TlLi2AsO4 (space group I-42m) | GGA-PBEsol | formation energy from the elements: -1.58 eV atom⁻¹
FeO (space group Cmcm) | SCAN+rVV10 | density of electronic states g(E) within roughly 0.4 eV on either side of the Fermi level: 0.585 states/eV per atom | maximum spin magnetic moment on a single atom: 3.515 μB [expt.: FeO (Fm-3m): ordered moment 4.03 μB (for Fe, for the composition Fe₀.₉₉O, at 8 K, by neutron diffraction, on a powder)]
Sn2YCd (space group P4/mmm) | HSE | formation energy from the elements: -0.48 eV atom⁻¹
TlCdCsCl6 (space group P312), (0001) biaxial strain, ε∥ = +1.5%, ε⊥ = 0 | r²SCAN | ⟨dNN⟩: 2.730 angstrom | shortest Cs–neighbor distance in the first coordination shell: 3.546 angstrom | maximum first-shell Cs–neighbour separation r_max: 3.546 angstrom
ordered Al0.125In0.75Ga0.125N (space group P3m1) | r²SCAN | frequency of the lowest Γ-point optical mode (negative values denote imaginary frequencies): 40.31 cm⁻¹ | orientation-averaged phonon thermal conductivity at 300 K: 44.85 W m-1 K-1 | κph(300 K) perpendicular to the c axis: 53.37 W m-1 K-1 | lattice thermal conductivity parallel to c (300 K): 27.81 W m-1 K-1 | κl,avg (300 K, no isotope scattering): 45.36 W m-1 K-1
FeB2 (space group Pnma) | HSE | computed minimum direct band gap: 1.419 eV
MgCaS2 (space group P4/mmm) | rMGGAC | hole eff. mass (directional harmonic avg.): 0.572 m₀
Al2AgNaS2Te2 (space group C2) | PET-OMAD-S (machine-learned potential) | Debye temperature (elastic): 220.8 K
Hg2CdSeTe2 (space group I-4m2) | HSE | cell volume per atom: 33.3 Å3/atom
W4Ta5 (space group P-3m1) | DFT-LDA | computed Eg: 0.00 eV
AuMg3N (space group Pm-3m) | GGA-PBEsol | density of electronic states g(E) within roughly 0.2 eV on either side of the Fermi level: 0.270 states/eV per atom | shear modulus (VRH average): 52.51 GPa | E_Hill: 132.1 GPa | C11: 155.5 GPa | C12: 58.38 GPa | C44: 55.30 GPa
V2MgO6 (space group C2/m), under uniaxial strain of -3.6% in the [100] direction | evGW0@r2SCAN (remark: doubtful: a label or description may not fit the structure that was computed) | computed Eg: 5.50 eV
rutile-type RuO2 | GGA-PBEsol | formation energy from the elements: -1.11 eV atom⁻¹ [expt.: formation enthalpy -305 kJ/mol (tetragonal, 298 K)]
TiHf4Sc (space group Amm2) | GGA-PBEsol | cell volume per atom: 20.9 Å3/atom
Zn2CsBO3Cl2 (space group R32), ε_biax = -1.5% in the (0001) plane | r²SCAN | frequency of the lowest Γ-point optical mode (negative values denote imaginary frequencies): 32.18 cm⁻¹
ordered MoS1.2Se0.8 (space group Cm) | r2SCAN+D3(BJ) | hole eff. mass (directional harmonic avg.): 0.807 m₀
Ti2ZrTa3N6 (space group P4/mmm) | PET-OMat-S (machine-learned potential) | C44: 87.40 GPa | Poisson's ratio νH in the Hill approximation: 0.311 | polycrystalline longitudinal elastic wave velocity vl: 6.514 km/s | transverse sound velocity vt of the polycrystalline aggregate: 3.409 km/s | Debye temperature (elastic): 515.7 K
GeSi5C6 (space group P31m) | DFT-LDA (remark: doubtful: it includes the strain energy of another functional's geometry) | formation energy from the elements: -0.14 eV atom⁻¹
KGeAs (space group P63mc) | GGA-PBEsol (remark: without LO-TO splitting) | top zone-centre optical mode: 262 cm⁻¹
Ca2SeH2 (space group I4/mmm), on the lattice of Sr2SeH2 | HSE (remark: without LO-TO splitting) | top zone-centre optical mode: 898 cm⁻¹
MnSr2TeO6 (space group Fm-3m) | PET-OMat-S (machine-learned potential) (remark: not the ground state) | polycrystalline longitudinal elastic wave velocity vl: 5.971 km/s | transverse sound velocity vt of the polycrystalline aggregate: 3.366 km/s | Debye temperature (elastic): 467.7 K
MoZrC (space group P31m), cell parameters taken from TiMoC | SCAN | density of electronic states g(E) within roughly 0.2 eV on either side of the Fermi level: 0.515 states/eV per atom
MoNi3 (space group P63/mmc) | OFR2 | cell volume per atom: 11.5 Å3/atom [expt.: MoNi3 (Pmmn): volume 11.90 Å³/atom (diffraction)]
WNiP2 (space group P63/mmc) | SOGGA | density of electronic states g(E) within roughly 0.2 eV on either side of the Fermi level: 0.248 states/eV per atom